HSE06 hybrid DFT run on NaLiCaI4 [P4122] finished: calculated least direct gap = 5.02 eV
DFT-LDA run on InSnI₄ [P1], compare: mixture finished: calculated band gap in LDA = 0.97 eV
r2SCAN meta-GGA run on CoRu3Si4 [Im-3m], (321) surface finished: surface energy = 1.57 J/m²
r2SCAN meta-GGA run on TcAlSi [I4mm] finished: net magnetic moment = 0.00 μB per atom
r2SCAN meta-GGA run on Ruddlesden-Popper Sr₂MoO₄(001) finished: surface energy = 0.86 J/m²
r2SCAN meta-GGA run on Ba₃Pd₄ [Immm] finished: formation energy = -0.56 eV per atom
r2SCAN meta-GGA run on Co₅Ge(001) [C2/m], slab: large finished: adsorption energy of F by r2SCAN = -0.08 eV
r2SCAN meta-GGA run on V₂Mo₂C₃(31-1) [C2/m] finished: work function = 4.21 eV
r2SCAN meta-GGA run on Pd₂Hg₂Al(010) [Cmmm] finished: surface energy = 0.64 J/m²
r2SCAN meta-GGA run on ScS₂ [C2/m] finished: density = 3.07 g/cm³, cohesive energy = 5.07 eV/atom
r²SCAN+rVV10 run on CaHg₂Cd₃F₁₂ [Pmm2] finished: formation energy = -2.53 eV per atom
DD-r²SCANH run on NdAlO3 [Imma] (remark: 4f levels left out) finished: calculated band gap = 6.20 eV
HSE06 hybrid DFT run on Al₃CrVSiO₁₂ [P-1] finished: calculated band gap = 2.61 eV
HSE06 hybrid DFT run on CuGaO2 [Pna21], no spin finished: volume = 12.0 Å³ per atom [experimental value: CuGaO2 (Pna21): volume = 11.90 Å³/atom (293 K, diffraction)]
r²SCAN+rVV10 run on Ag₂Mg₇SnTe₁₀ [P2] finished: volume = 33.4 Å³ per atom
r2SCAN meta-GGA run on K₇Zn₄InSe₈(001) [Pm], different surface termination finished: surface energy = 0.20 J/m²
r²SCAN+U run on CuAl₂O₄ (copper aluminate) [P4₁22] finished: density = 4.59 g/cm³ [experimental value: CuAl2O4 (spinel, Fd-3m): density = 4.625 g/cm³ (X-ray density)]
r²SCAN+U run on Mn₄O₇ [R-3] finished: volume = 10.8 Å³ per atom
HSE06 with spin-orbit coupling run on Au₃TaSe₄ [P-43m] finished: excess of the least direct gap over the band gap by HSE06 with spin-orbit coupling = 0.25 eV, narrowing of HSE06's band gap by spin-orbit coupling = 0.01 eV
r2SCAN meta-GGA run on NaMgZn2GaO5 [P21] finished: volume = 12.2 Å³ per atom
HSE06 hybrid DFT run on LaAsO3 [P21/m] finished: calculated least direct gap = 3.97 eV, calculated band gap with spin-orbit coupling = 3.97 eV, density = 6.16 g/cm³, energy above competing phases = 13 meV/atom
r2SCAN meta-GGA run on Zr2NiAl3 [R-3m] finished: volume = 16.6 Å³ per atom
r2SCAN meta-GGA run on Zn₂₃GaCr₇TaN₃₂ [Cm] finished: bulk modulus = 168 GPa
r2SCAN meta-GGA run on Ti₆Ta₂Co₁₇Al₆Si [Fm-3m] finished: shear modulus = 113 GPa, Young's modulus = 284 GPa